LiNiBC (space group No. 129)
functional: PBEsol
enthalpy of formation: 0.53 eV atom⁻¹

ordered Ga0.5Al0.5P (space group No. 115), biaxial ε∥ = +1.2%, (110) plane
functional: r2SCAN
cell volume per atom: 20.6 A^3/atom

BaPb3Se4 (space group No. 221)
functional: LDA
electron band mass: 0.11 m_0

merenskyite (PdTe2), biaxial ε∥ = +1.6%, (0001) plane
functional: PBEsol
room-temperature resistivity: 19.0 μΩ cm
expt.: unstrained PdTe2 (P-3m1): resistivity 23 μΩ cm (single crystal, 295 K, electrical transport)

face-centered cubic Sr
functional: PBEsol
cell volume per atom: 51.8 A^3/atom
expt.: volume 56.32 Å³/atom (diffraction)

ZnSiO3 ilmenite
functional: HSE06@PBE
theoretical energy band gap: 5.88 eV

MgZn2O3 (space group No. 119), biaxial ε∥ = +2%, (100) plane
functional: rigid-ion Morse (force field)
cell volume per atom: 12.1 A^3/atom

Al3P2As (space group P3m1)
functional: GFN1-xTB (tight binding)
cell volume per atom: 21.5 A^3/atom

TiNbCu2 (space group Pmmm)
functional: PBEsol
remark: without LO-TO splitting
highest-frequency Γ mode without LO–TO splitting: 273 cm⁻¹

ordered In0.25Al0.75N (space group No. 156)
functional: r2SCAN
theoretical direct band gap: 1.825 eV

rock-salt CaSe, under 6 GPa
functional: WC+SOC
electron band mass: 0.33 m_0

NaTlO2 (space group No. 166)
functional: PBEsol
remark: without LO-TO splitting
highest-frequency Γ mode without LO–TO splitting: 421 cm⁻¹

SnSi3 (space group P-4m2), +1.5% biaxial strain in the (001) plane
functional: HSE06
theoretical direct band gap: 1.052 eV

AlBAs2 (space group No. 115), ε = +1% along [100], all other strain components zero
functional: PBEsol
total energy per atom referenced to zero strain: 0.994 meV per atom
σ_uniaxial (tensile > 0): 1.802 GPa

rutile SnO2 (space group P42/mnm)
functional: PBEsol
stiffness matrix element C44: 88.24 GPa
ν (Hill average): 0.301
expt.: C44 103 GPa (single crystal, ultrasonic pulse superposition), Poisson's ratio 0.29 (single crystal, Voigt-Reuss-Hill average of ultrasonic elastic constants)

cubic ZnSe
functional: PBEsol on HSE06 bands + SOC
isotropically averaged electron mobility μe at 300 K: 800.8 cm² V⁻¹ s⁻¹
directionally averaged hole mobility at 300 K: 77.47 cm² V⁻¹ s⁻¹
expt.: electron mobility 0.054 m²/(V s), or 540 cm²/(V s) (300 K, Hall mobility, highest value), hole mobility 28 cm²/(V s) (zincblende, 300 K, intrinsic)

LiIrAl2 (space group No. 225), at the lattice parameters of LiIrGa2
functional: LDA
average DOS within approximately ±0.2 eV of the Fermi level: 0.385 states/eV per atom
⟨vF⟩: 7.848 10⁵ m/s

Zn2SSe (space group P3m1), -1% biaxial strain in the (0001) plane
functional: PBE+D3(BJ)
theoretical energy band gap: 1.54 eV

wurtzite ZnO (space group P63mc), +0.75% biaxial strain in the (0001) plane
functional: PET-OMat-S+D3(BJ) (machine-learned potential)
directionally averaged lattice thermal conductivity κL at 300 K: 46.47 W/m·K
phonon thermal conductivity κph in the plane normal to c at 300 K: 43.71 W/m·K
lattice thermal conductivity κL along c at 300 K: 51.98 W/m·K
κl,avg (300 K, no isotope scattering): 51.37 W/m·K
expt.: unstrained ZnO (P63mc): thermal conductivity 54 W/(m K) (single crystal, along c, 300 K); unstrained ZnO (hexagonal, P63mc): thermal conductivity 54 W/(m K) (300 K, mean over crystal axes); unstrained ZnO (wurtzite, P63mc): thermal conductivity 60 W/(m K) (in the basal plane)

W2RhAl5 (space group No. 123)
functional: PBEsol
average DOS within approximately ±0.2 eV of the Fermi level: 0.638 states/eV per atom
Voigt–Reuss–Hill shear modulus: 76.03 GPa
E_Hill: 198.9 GPa
stiffness matrix element C11: 242.9 GPa
stiffness matrix element C12: 166.8 GPa
stiffness matrix element C13: 116.3 GPa

ordered Sc0.5In0.5N (space group No. 156), biaxial ε∥ = -2%, (0001) plane
functional: PBEsol
cell volume per atom: 14.5 A^3/atom

diamond cubic Sn, under 1 GPa
functional: PBE+D3(BJ)
theoretical energy band gap: 0.00 eV
expt.: Sn (α, Fd-3m) at ambient pressure: band gap 0.0 eV (0 K)

ordered AlSb0.75P0.25 (space group No. 215)
functional: r2SCAN
theoretical energy band gap: 1.22 eV

cubic VFeSb
functional: LDA
enthalpy of formation: -0.35 eV atom⁻¹